First-principles data

Formula  Symmetry  System  Functional  Result  expt.
WTi2C2N  P-3m1  -  r2SCAN  heat of formation -0.98 eV per atom  -
NaTlO  R-3m  -  HSE06  net magnetic moment μ 0.00 μB/atom  -
spinel trihafnium tetranitride  -  -  r2SCAN  heat of formation -1.86 eV per atom  -
In4Y2O9  P-3  -  r2SCAN  net magnetic moment μ 0.00 μB/atom  -
CaEr2Hg6  P6/mmm  -  a learned potential, quasi-harmonic to first order, on a structure that the potential relaxed and DFT didn't  orientationally averaged coefficient of linear thermal expansion α at 300 K from a machine-learned interatomic potential 21.9 ×10⁻⁶ K⁻¹; average Grüneisen parameter at 300 K from a machine-learning potential 2.47; constant-volume temperature derivative of pressure at 300 K from a machine-learned force field 4.37 MPa/K; linear thermal expansion coefficient along the a axis at 300 K from a machine-learning potential 7.0 ×10⁻⁶ K⁻¹; MLIP-predicted axial thermal expansion coefficient αb at 300 K 7.0 ×10⁻⁶ K⁻¹; thermal expansion coefficient along the c axis at 300 K from a machine-learned potential 51.8 ×10⁻⁶ K⁻¹  -
AcTeBr  P4/nmm  -  r2SCAN+rVV10, quasi-harmonic to first order  r²SCAN orientation-averaged coefficient of linear thermal expansion at 300 K 14.0 ×10⁻⁶ K⁻¹; average linear thermal expansion coefficient from 300 to 1000 K calculated with r2SCAN 14.1 ×10⁻⁶ K⁻¹; r2SCAN Grüneisen parameter γ at 300 K 1.82; αV BT (300 K, r²SCAN) 2.23 MPa/K  -
ternary skutterudite Ge3Ir2Se3  R-3  -  r2SCAN+rVV10  net magnetic moment μ 0.00 μB/atom  -
Cs2Y2W3O13  C2/c  -  r2SCAN  net magnetic moment μ 0.00 μB/atom  -
In2Ni3Mg  P6/mmm  -  r2SCAN  r2SCAN plasma frequency 4.96 eV; electrical resistivity of a square nanowire 8 nm wide at 300 K (r2SCAN) 11.4 micro-ohm cm; phonon contribution to the resistivity at 77 K (Ziman formula, r2SCAN meta-GGA) 2.08 micro-ohm cm; relative temperature coefficient of the electron-phonon resistivity, d(ln ρ)/dT, at 300 K 0.36 % per K; Drude momentum relaxation time at T = 300 K calculated with r²SCAN 16.7 fs; resistivity ratio of the least conductive to the most conductive direction at the r2SCAN level 4.33  -
ZnBa2Si2O7  C2/c  -  r2SCAN, of the electrons alone, at long wavelengths  double refraction 0.024; n 1.736  -
thallium fluorosilicate (Tl2SiF6)  Fm-3m  gap: HSE06, wavelength: 589, thickness: 500  r2SCAN with independent particles and HSE06's gap, at long wavelengths  independent-particle refractive index in the long-wavelength limit 1.64; long-wavelength birefringence in the independent-particle approximation 0.000  refractive index = 1.546 (powder, at 589 nm, grain immersion in white light)
Zr4P3Te2  R-3m  -  r2SCAN+rVV10  heat of formation -1.39 eV per atom  -
Al2Au2Dy  P4/nmm  -  r2SCAN with the coupling to phonons  Sommerfeld constant γ from r2SCAN 7.01 mJ/(mol K²)  -
Ti2PbBaO6  Pmm2  -  r2SCAN  mass density 6.86 g/cc; E_coh 6.10 eV per atom  -
Rh2LaP2  P4/nmm  -  r2SCAN  calculated VBM–CBM gap 0.00 eV  -
CsAu3S2  P-3m1  -  r2SCAN  heat of formation -0.57 eV per atom  -
RbTaO4H2  P31m  -  PBEsol  net magnetic moment μ 0.00 μB/atom  -
BaPt2P2  I4/mmm  wavelength: 633, thickness: 10  PBEsol, for the best-conducting or the mean polarisation  lowest plasmon resonance energy (max-conductivity or avg. polarization) 14.25 eV  -
CaNiBN  P4/nmm  -  r2SCAN  net magnetic moment μ 0.00 μB/atom  -
Tl3SeI  Cmcm  -  r2SCAN+rVV10  electron band mass 0.29 mₑ  -
PdK2Te2  Immm  -  HSE06  calculated VBM–CBM gap 0.90 eV  -
vacancy-ordered double perovskite rubidium hexabromoplatinate(IV)  -  -  r2SCAN  volume per atom 32.4 A^3/atom  -
AgCaSb  P63mc  -  a learned potential, at 300 K with vibrations, on a structure that the potential relaxed and DFT didn't  MLIP atomic volume at 300 K with phonon contributions 24.77 A^3/atom  AgCaSb (Pnma): volume = 24.75 Å³/atom (diffraction)
ThKSe4  Cmmm  -  PBEsol  heat of formation -1.20 eV per atom  -